DFT results

At the r²SCANh level, HfSiC2 (R3m) shows a calculated energy gap of 2.08 eV. At the GGA-PBEsol level, GaAl$_2$N$_3$ (I-4m2, #119) shows a ΔE$_f$ of -1.20 eV/atom. According to MACE-MPA-0 (machine-learned potential), RbO$_2$ (I4/mmm, #139) has an elastic stiffness coefficient c$_{44}$ of 4.12 GPa and a ν$_H$ of 0.309. According to DFT-LDA, purple plague (AuAl$_2$) (under biaxial strain of +1% in the (001) plane) has a volume of 17.8 Å^3/atom. As measured, unstrained AuAl2 (Fm-3m) has a volume of 18.00 Å³/atom (diffraction). According to GGA-PBE, Sn3Si5 (P-43m) has a calculated Vickers hardness (empirical relation) of 6.265 GPa, a longitudinal wave speed c$_L$ in a polycrystal of 5.435 km/s, an isotropic aggregate V$_S$ of 3.223 km/s and a Debye temperature from elastic constants of 359.6 K. At the HSE06@PBE level, ilmenite-type MgGeO3 (R-3) (at 8 GPa) shows a calculated smallest direct gap of 6.236 eV. As measured, MgGeO3 (Pbca) at ambient pressure has an optical gap of 5.68 eV (polycrystal, 295 K, diffuse reflectance). At the GGA-PBEsol level, blue gold (AuIn$_2$) (uniaxially strained by -1% along [001]) shows an electrical resistivity at 300 K of 7.7 micro-ohm cm. Measurements on unstrained AuIn2 (Fm-3m) find a resistivity of 6.3 μΩ cm (273 K). According to bond-order (force field), zinc blende CdTe (F-43m, #216) has a volume of 34.1 Å^3/atom. Experimentally, it has a volume of 34.01 Å³/atom (diffraction). According to GGA-PBEsol, TiTaIr$_2$ (P4/mmm, #123) has a calculated energy gap of 0.00 eV. At the PET-OMAD-S (machine-learned potential) level, HfTi2NbN4 (P-6m2) shows an elastic stiffness coefficient c$_{44}$ of 116.8 GPa, a ν$_H$ of 0.267, a longitudinal wave speed c$_L$ in a polycrystal of 7.176 km/s, an isotropic aggregate V$_S$ of 4.045 km/s and a Debye temperature from elastic constants of 619.7 K. According to GGA-PBEsol, TaNbC$_2$ (P-3m1, #164) has a B$_0$ of 303 GPa. According to LDA+U, CdZnS$_2$ (P-4m2, #115) (under biaxial strain of -2.4% in the (001) plane) has a calculated energy gap of 1.38 eV. At the GGA-PBEsol level, body-centered cubic Rb (at 4 GPa) shows a mean density of states in a window of roughly ±0.2 eV centred on E$_F$ of 0.935 states/eV per atom, a mean carrier speed at the Fermi energy of 5.694 10⁵ m/s, a G$_{VRH}$ of 2.53 GPa, an aggregate Young's modulus Y (VRH) of 7.16 GPa, an elastic stiffness coefficient c$_{11}$ of 15.46 GPa and an elastic stiffness coefficient c$_{12}$ of 13.32 GPa. In experiments on Rb (Im-3m) at ambient pressure, the Young's modulus is 2.3 GPa and the C11 is 2.96 GPa (single crystal, 298 K). In experiments on Rb (bcc (A2), Im-3m) at ambient pressure, the shear modulus is 0.912 GPa. In experiments on Rb (bcc, Im-3m) at ambient pressure, the C12 is 2.5 GPa (298 K). At the r2SCAN meta-GGA level, beta-NiAl shows a mean density of states in a window of roughly ±0.4 eV centred on E$_F$ of 0.408 states/eV per atom. At the GGA-PBE level, PbTiO$_3$ (P4mm, #99) (remark: doubtful: it relaxed to a cell whose proportions differ from the given one's by over 8%) shows a reciprocal of the direction-averaged inverse hole effective mass of 0.595 m₀. At the PET-OMAD-S (machine-learned potential) level, cubic BaF$_2$ (remark: without LO-TO splitting) shows a top zone-centre optical mode of 236 cm⁻¹. In the lab, it shows a highest zone-centre phonon of 240.9 cm⁻¹ (fluorite, single crystal, 300 K, Raman spectroscopy).